{"formula": "MoReSn2S8", "sg": "P3m1", "xc": "rev-vdW-DF2", "lattice constant a [Å]": 3.410, "c-axis length [Å]": 23.95, "crystallographic density D_x [g/cm³]": 5.344, "average nearest-neighbour interatomic distance [Å]": 2.508}
{"formula": "CoPd3GeSi3", "sg": "Pm", "xc": "PET-OMat-S (machine-learned potential)", "bulk modulus K [GPa]": 146}
{"formula": "NaCl-type AlAs", "xc": "GFN1-xTB (tight binding)", "atomic volume [Å³ per atom]": 16.6, "experimental value": "AlAs (F-43m): volume = 22.67 Å³/atom (diffraction)"}
{"formula": "face-centered cubic Au", "xc": "vdW-DF2", "bulk modulus K [GPa]": 106, "experimental value": "bulk modulus = 173.2 GPa (fcc, 293 K)"}
{"formula": "Ta3WC4", "sg": "R-3m", "case": "under uniaxial strain of +1% in the [0001] direction", "xc": "PBEsol", "lattice constant a [Å]": 3.117, "c-axis length [Å]": 30.89, "crystallographic density D_x [g/cm³]": 14.85, "average nearest-neighbour interatomic distance [Å]": 2.205, "shortest Ta nearest-neighbour distance [Å]": 2.212, "longest center-to-vertex distance in the Ta coordination polyhedron [Å]": 2.225}
{"formula": "thenardite (Na2SO4)", "sg": "Fddd", "case": "+3% biaxial strain in the (001) plane, other dimensions held", "xc": "HSE06@PBE", "theoretical electronic band gap [eV]": 6.85}
{"formula": "Ta2O5", "sg": "P21/m", "xc": "PBE+rVV10L", "theoretical electronic band gap [eV]": 2.96, "experimental value": "Ta2O5 (phase not stated): band gap = 3.9 eV"}
{"formula": "MgBi2TiO6", "sg": "R-3", "case": "+1.5% biaxial strain in the (0001) plane", "xc": "vdW-DF", "atomic volume [Å³ per atom]": 13.4}
{"formula": "Ta2NbN3", "sg": "Cm", "case": "-1% biaxial strain in the (001) plane", "xc": "PBEsol", "longest center-to-vertex distance in the Ta coordination polyhedron [Å]": 2.227, "ε_⊥ (normal to the (001) plane) [%]": 0.591}
{"formula": "VTi3Si4", "sg": "Pm", "xc": "PBE", "formation energy per atom [eV/atom]": -0.67}
{"formula": "Mn2AsPSe6", "case": "two-dimensional crystal, lattice fixed to that of Mn2AsPS6", "xc": "PBEsol", "remark": "doubtful: a control may not isolate what it is meant to, or may not be quite as described", "work function Φ [eV]": 4.64}
{"formula": "Ti3MoSi4", "sg": "Pmmm", "xc": "PBEsol", "bulk modulus K [GPa]": 158}
{"formula": "Ta2Nb3C5", "sg": "C2/m", "xc": "r2SCAN", "atomic volume [Å³ per atom]": 11.2}
{"formula": "InNa7O4", "sg": "C2/m", "xc": "revPBE", "density of states N(E) averaged over approximately E_F ± 0.4 eV [states/eV per atom]": 0.198}
{"formula": "Yb2SnTiO6", "sg": "P4/mmm", "xc": "MACE-MPA-0 (machine-learned potential)", "lowest optical-branch frequency at the BZ center (negative for an imaginary mode) [cm-1]": -166.0}
{"formula": "SnGe3Si12", "sg": "R3m", "case": "+1.5% (0001) biaxial strain", "xc": "GFN1-xTB (tight binding)", "remark": "doubtful: the gap is so narrow that the bands may be crossed or inverted", "theoretical electronic band gap [eV]": 0.04}
{"formula": "Y2In3N5", "sg": "I4/mmm", "xc": "PET-OMat-S (machine-learned potential)", "G_Hill [GPa]": 96.58, "VRH Young's modulus [GPa]": 238.5, "C11 [GPa]": 275.0, "C12 [GPa]": 51.14, "C13 [GPa]": 107.6, "C33 [GPa]": 274.3}
{"formula": "ZrAl", "sg": "P4/mmm", "xc": "PBE", "remark": "without LO-TO splitting", "maximum zone-center phonon frequency (no LO-TO splitting) [cm-1]": 276}
{"formula": "Hf3ZrN4", "sg": "Cmmm", "case": "under uniaxial strain of +1% in the [001] direction", "xc": "PBE", "longest center-to-vertex distance in the Zr coordination polyhedron [Å]": 2.315, "mean strain normal to the load axis [%]": -0.279}
{"formula": "CdCu4S5", "sg": "R3m", "xc": "PET-OMAD-S (machine-learned potential)", "formation energy per atom [eV/atom]": -0.25}
{"formula": "TaNbS5", "sg": "I4mm", "xc": "LDA", "atomic volume [Å³ per atom]": 32.9}
{"formula": "Ba2ZrPbO6", "sg": "P4/mmm", "case": "+1% uniaxial strain along [110]", "xc": "PBEsol", "mean strain normal to the load axis [%]": -0.259}
{"formula": "ThWB4", "sg": "Cmmm", "xc": "r2SCAN", "Debye temperature from elastic constants [K]": 619.1}
{"formula": "BaTiO3", "sg": "Amm2", "case": "+2% (100) biaxial strain", "xc": "PBEsol", "longest center-to-vertex distance in the O coordination polyhedron [Å]": 1.969, "ε_⊥ (normal to the (100) plane) [%]": -1.317}